Simulation summary

ordered PtCd0.5Zn0.5 in P4/mmm / PET-OMat-S (machine-learned potential) / E_form: -0.45 eV per atom
VNb2TaN4 in R3m / revPBE / E_form: -1.02 eV per atom
ordered Al2.5In1.5PSb2Bi in Cm / GGA-PBE / E_form: -0.11 eV per atom
Mn4SrO8 in R-3m / WC / E_form: -2.16 eV per atom
Fe4YAs2 in P42/mnm / GGA-PBE / E_form: -0.43 eV per atom
LiIr2Tl in P63/mmc / GGA-PBEsol / E_form: 0.31 eV per atom
TiVN2 in P-3m1 / MACE-MPA-0 (machine-learned potential) / E_form: -1.25 eV per atom
MnCo7 in P4/mmm / GGA-PBEsol / E_form: 0.06 eV per atom
AuK2F4 in C2/m, started as P2/c / GGA-PBEsol / E_form: -1.88 eV per atom
CoFe4 in R-3m / GGA-PBE / E_form: -0.03 eV per atom
α-cristobalite GeO2 / GGA-PBE / E_form: -1.57 eV per atom; vs measured: GeO2 (P3121): formation enthalpy = -1.9 eV/atom (298 K, thermochemical tables)
V3HfN4 in P4/mmm / optB88-vdW (remark: doubtful: it includes the strain energy of another functional's geometry) / E_form: -1.32 eV per atom
Fe4N in P-43m / GGA-PBEsol / E_form: 0.20 eV per atom; vs measured: formation enthalpy = -11.1 kJ/mol (cubic, 298 K)
ordered MgTi0.5Hf0.5O3 in R3 / LDA / E_form: -3.40 eV per atom
FeCuH4 in Cmmm / GGA-PBE (remark: doubtful: it includes the strain energy of another functional's geometry) / E_form: 0.25 eV per atom
Zr3O in R-3c / GGA-PBEsol / E_form: -1.48 eV per atom
Ti2HfPb3O9 in P4/mmm / MACE-MPA-0 (machine-learned potential) / E_form: -2.52 eV per atom
magnetite (Fe3O4) in Fd-3m / GGA-PBE (remark: not the ground state) / E_form: -1.10 eV per atom; vs measured: formation enthalpy = -1118 kJ/mol (magnetite, 298 K)
ordered In1.5Al0.5BN3 in Cm / PET-MAD-S 1.6 (machine-learned potential) / E_form: -0.33 eV per atom
wurtzite BeS / r²SCAN / E_form: -1.22 eV per atom; vs measured: BeS (F-43m): formation enthalpy = -55.8 kcal/mol (298 K)
ordered Al0.6Ga0.4As0.6Sb0.4 in R3m / GGA-PBE / E_form: -0.29 eV per atom
Zr3S in R-3c / LDA (remark: doubtful: it includes the strain energy of another functional's geometry) / E_form: -0.87 eV per atom
ordered GeS0.4Se0.4Te0.2 in R-3m / GGA-PBEsol / E_form: -0.21 eV per atom
Ta2Nb3N5 in R-3m / optB88-vdW (remark: doubtful: it includes the strain energy of another functional's geometry) / E_form: -1.22 eV per atom